DFT results

compound  space group  method  volume per atom [A^3/atom]  experiment
AgInSiSe4  I-4  r2SCAN+rVV10  25  -
monoclinic Tb2Fe14Ga3C2  No. 12  r2SCAN meta-GGA  13  -
triclinic V4O5F7  No. 1  r2SCAN+U  12  -
orthorhombic SrNb6O16  No. 38  r2SCANh  13  -
A15 Mo3Ir  -  r2SCAN meta-GGA  15  -
orthorhombic Ba2WO5  No. 62  r2SCANh  15  -
cubic Y4As3  No. 220  r2SCAN+D4  23  -
rhombohedral ZnAl4As4Se  No. 160  r2SCAN+rVV10  23  -
cubic Zr3Ni6Al2  No. 229  r2SCAN meta-GGA  14  -
tetragonal Cu3BS4  No. 121  r2SCAN+rVV10  16  -
monoclinic Na6Hf2O7  No. 15  r2SCAN meta-GGA  13  -
rhombohedral KCu4Sb2  No. 166  r2SCAN+rVV10  20  -
monoclinic NaSm3Ti2Sb2O14  No. 13  r2SCAN meta-GGA  12  -
orthorhombic La2Pd5Ga3  No. 72  r2SCAN meta-GGA  19  -
SrGaGeH  P3m1  r2SCAN+rVV10  19  -
rhombohedral Co3AuSb12  No. 148  DFT-LDA  23  -
NaAlTe2  I4/mcm  B3LYP  31  -
monoclinic MgSc4S7  No. 8  r2SCAN+rVV10  19  -
Mn3Co4Al  P4/mmm  r2SCAN meta-GGA  11  -
CrThN2  Pmmn  r2SCAN meta-GGA  13  -
cubic Ag3NbTe4  No. 215  r2SCAN+rVV10  32  -
monoclinic OsSbTe  No. 14  r2SCAN+rVV10  22  -
monoclinic ZnScGaO4  No. 10  r2SCAN meta-GGA  11  -
monoclinic K3BP2  No. 15  r2SCAN meta-GGA  29  volume 29.20 Å³/atom (diffraction)